[r2SCAN+D3(BJ)] C16H28CuN2O2 (C2/c): net magnetization = 0.02 μ_B/atom
[r2SCAN] tetragonal NiPt2Co3Fe2 (No. 119): net magnetization = 1.62 μ_B/atom
[PBEsol] tetragonal Fe5B2Si (No. 140), at 3 GPa: net magnetization = 0.98 μ_B/atom [expt.: Fe5B2Si (tetragonal Cr5B3-type, I4/mcm) at ambient pressure: saturation moment per atom 1.169 μB (powder, 10 K, M(H) magnetisation)]
[PBEsol+SOC] tetragonal IrCo5 (No. 123): net magnetization = 1.35 μ_B/atom
[HSE06] tetragonal CoPd2Ni (No. 139): net magnetization = 0.92 μ_B/atom
[HSE06] orthorhombic Co3FeGe (No. 63): net magnetization = 1.60 μ_B/atom
[HSE06] hexagonal Ni3Co3Fe (No. 176), -3.6% biaxial strain in the (0001) plane: net magnetization = 1.47 μ_B/atom
[HSE06] tetragonal Ir8Fe (No. 139), +3% biaxial strain in the (001) plane: net magnetization = 0.13 μ_B/atom
[PBEsol] tetragonal TiErSi (No. 129), +1.6% biaxial strain in the (110) plane (remark: doubtful: the cells may be in different spin or electronic states, so their differences needn't come from the stated change): net magnetization = 0.94 μ_B/atom
[HSE06] orthorhombic Ir13Cr3 (No. 38) (remark: doubtful): net magnetization = 0.41 μ_B/atom
[rVV10] tetragonal Pb2ZnRh4Fe (No. 123): net magnetization = 0.49 μ_B/atom
[PBEsol] rhombohedral ordered Mg0.5Cd0.5MnTe2 (No. 160) (remark: not the ground state): net magnetization = 1.25 μ_B/atom
[r2SCAN] orthorhombic CuMnCe2Si4 (No. 38): net magnetization = 0.27 μ_B/atom
[SCAN+rVV10] Ti4MoCu3 (P4/mmm): net magnetization = 0.28 μ_B/atom
[r2SCAN] rhombohedral V2TaTiO6 (No. 146): net magnetization = 0.50 μ_B/atom
[PBEsol] wolframite-type MoNiO4, at 5 GPa: net magnetization = 0.33 μ_B/atom
[LDA] monoclinic Ru7Si2O12 (No. 15), on the lattice of Fe7Si2O12: net magnetization = 0.00 μ_B/atom
[r2SCAN] tetragonal Zn2Co5Fe (No. 139): net magnetization = 1.36 μ_B/atom
[SOGGA] monoclinic RuTl2Cl2Br4 (No. 12), -0.75% biaxial strain in the (010) plane: net magnetization = 0.22 μ_B/atom
[PBEsol+D3(BJ)] monoclinic C4H12Br4CuN2 (No. 15), at 12 GPa: net magnetization = 0.04 μ_B/atom
[r2SCAN] Mn3Co4Al (Cmmm), +2.25% biaxial strain in the (001) plane, other dimensions held: net magnetization = 1.53 μ_B/atom
[HSE06+D3(BJ)] rhombohedral ReF6 (No. 148), at 1 GPa: net magnetization = 0.14 μ_B/atom
[BEEF-vdW] monoclinic ReOF4 (No. 15): net magnetization = 0.17 μ_B/atom
[r2SCAN] Ta5VCo10 (Immm), +3% biaxial strain in the (001) plane, other dimensions held (remark: doubtful: it relaxed to a cell whose proportions differ from the given one's by over 8%): net magnetization = 0.59 μ_B/atom
[HSEsol] Mn2IrZn2PtAl2 (P-4m2): net magnetization = 1.01 μ_B/atom
[r2SCAN] cubic ordered PuSe0.25S0.75 (No. 221), +2.4% biaxial strain in the (001) plane, other dimensions held: net magnetization = 2.89 μ_B/atom
[LDA] tetragonal AuRhMn2Sb2 (No. 115): net magnetization = 1.33 μ_B/atom
[r2SCAN] tetragonal Cr2V5Ti (No. 139), on the lattice of TiV5W2 (remark: doubtful): net magnetization = 0.18 μ_B/atom
[PBEsol] Na2CoSe2 (Ibam), spins up-up-down: net magnetization = 0.19 μ_B/atom
[r2SCAN] tetragonal ZnPd2Co (No. 99), -0.75% biaxial strain in the (001) plane: net magnetization = 0.49 μ_B/atom
[TASK] Ce2CN2O2 (P-3m1): net magnetization = 0.29 μ_B/atom
[HSE06] Y5Mo2O12 (C2/m), +3% uniaxial strain along [100], other dimensions held: net magnetization = 0.05 μ_B/atom